DFT results

crystal; space group; system; experiment; method; remark; result
tetragonal Fe2Pt; #141; (001) surface, 16.9 Å thick film; -; MEAM (force field); -; surface energy γ 2.81 J m-2
L12 MnNi3; Pm-3m; -; volume = 11.60 Å³/atom (diffraction); GGA-PBEsol; -; volume per atom 10.8 Å³/atom
Ruddlesden-Popper Ba2ZrO4; -; Ag substitutional on Zr (Ag_Zr), 1 out of 5; -; PET-OMat-S (machine-learned potential); -; ΔE_sub 11.23 eV
Nb2Fe3Co; P63/mmc; Al substituting for Fe, 1 in 18; -; r2SCAN+rVV10; doubtful: it includes the strain energy of another functional's geometry; ΔE_sub -0.96 eV